- wurtzite AlN (No. 186), +1.5% biaxial strain in the (0001) plane: GW (G0W0@PBEsol) calculated min. direct gap 5.465 eV [measured: unstrained AlN (2H, P63mc): band gap = 6.05 eV (direct)]
- Ru2Co3Ni3 (P-4m2): PBE (remark: doubtful) formation energy from the elements 0.15 eV atom⁻¹
- trigonal Zr2Nb6C3N5 (No. 156), +3% biaxial strain in the (0001) plane: PET-MAD-S 1.6 (machine-learned potential) volume 12.2 Å3/atom
- cubic BaCaTi2O6 (No. 225), +1.5% biaxial strain in the (111) plane: r²SCAN (remark: doubtful: the result may have an error that comes from the set-up or the analysis) electron band mass 0.63 m0
- tetragonal GeSi3 (No. 115), +2.4% biaxial strain in the (100) plane: PBEsol energy relative to the unstrained structure 13.99 meV per atom, direction-averaged in-plane stress σip (positive for tension) 4.414 GPa
- tetragonal SiPd (No. 119): r²SCAN DOS near EF (about ±0.2 eV) 0.505 states/eV per atom, Fermi velocity averaged over the Fermi surface 7.181 10⁵ m/s
- orthorhombic WMoN2 (No. 25): PET-OMAD-S (machine-learned potential) formation energy from the elements -0.42 eV atom⁻¹
- WMoO6 (P4cc), -0.75% biaxial strain in the (001) plane: r²SCAN cell parameter a 5.159 Å, c-axis length 8.065 Å, crystallographic density Dx 5.815 g cm⁻³, average nearest-neighbour interatomic distance 1.810 Å, distance from molybdenum to the closest atom in its first coordination shell 1.706 Å, distance from molybdenum to the furthest atom in its first coordination sphere 1.892 Å
- Sn2S3Se (Ima2): GLLB-SC calculated min. direct gap 1.625 eV
- monoclinic Zr3CN2 (No. 12), on the lattice of Ti3CN2: BLYP DOS near EF (about ±0.4 eV) 0.227 states/eV per atom
- monoclinic CoNiGeSi (No. 11): PET-OMat-S (machine-learned potential) volume 12.7 Å3/atom
- hexagonal MgCo6P4 (No. 187), +2% uniaxial strain along [0001]: r²SCAN volume 11.2 Å3/atom [measured: unstrained MgCo6P4 (P-6m2): volume = 11.62 Å³/atom (diffraction)]
- rhombohedral SbCoO3 (No. 146): PBE+U largest atomic spin magnetic moment 2.769 Bohr magnetons
- sarcopside-type Ni3P2O8: PBEsol largest atomic spin magnetic moment 1.613 Bohr magnetons
- monoclinic WPdGe2 (No. 4): PBE formation energy from the elements -0.08 eV atom⁻¹
- tetragonal Sc2Ni2Sn (No. 127): PBE formation energy from the elements -0.61 eV atom⁻¹
- monoclinic InGa3O6 (No. 8): PBE electron band mass 0.20 m0
- tetragonal BaSrZr2O6 (No. 121): HSE06@PBE calculated min. direct gap 5.458 eV
- wurtzite ZnSe (No. 186), at 2 GPa: PET-OMAD-S (machine-learned potential) volume 21.7 Å3/atom [measured: ZnSe (P63mc) at ambient pressure: volume = 22.39 Å³/atom (diffraction)]
- tetragonal Fe6PtNi (No. 123), +0.75% uniaxial strain along [110]: PET-OMat-S (machine-learned potential) (remark: doubtful: it relaxed to a cell whose proportions differ from the given one's by over 8%) energy relative to the unstrained structure 0.178 meV per atom, tension-positive uniaxial stress 0.520 GPa
- monoclinic CoNi3Si4 (No. 6), +1.5% biaxial strain in the (010) plane: PBE cell parameter a 5.303 Å, lattice parameter b 3.151 Å, c-axis length 5.813 Å, crystallographic density Dx 5.937 g cm⁻³, average nearest-neighbour interatomic distance 2.288 Å, distance from nickel to the closest atom in its first coordination shell 2.284 Å
- tetragonal MgCdO2 (No. 129): rev-vdW-DF2 electron band mass 0.22 m0
- trigonal RuCoIrSi6 (No. 156): PET-OMat-S (machine-learned potential) formation energy from the elements -0.40 eV atom⁻¹
- trigonal CaMg2Bi2 (No. 164), +1% biaxial strain in the (0001) plane, other dimensions held: PET-OMAD-S (machine-learned potential) (remark: without LO-TO splitting) ω_max(Γ) 226 cm^-1
- trigonal Mo3ReS5Se3 (No. 156), +0.8% biaxial strain in the (0001) plane: PBE net magnetic moment μ 0.04 μ_B/atom
- ZrSiO4 (F-43m): AM05 lowest zone-center optical phonon frequency (negative if imaginary) 53.12 cm^-1
- orthorhombic Fe3Co3Ni2 (No. 47): PBEsol distance from iron to the furthest atom in its first coordination sphere 2.516 Å
- PbSnGeSe4, 2D slab: MS2 DOS near EF (about ±0.2 eV) 0.371 states/eV per atom
- ferruccite (NaBF4), +2.4% shear strain between [010] and [001]: HSE06@PBE calculated band gap 10.28 eV
- spinel CoNi2S4 (Fd-3m), +1.2% biaxial strain in the (001) plane: r²SCAN volume 14.7 Å3/atom
- hexagonal diamond (C): rSCAN volume 5.6 Å3/atom [measured: volume = 5.66 Å³/atom (diffraction)]
- PbTiO3, 2D slab: PBEsol (remark: doubtful: the cell may not be fully relaxed) average nearest-neighbour interatomic distance 1.985 Å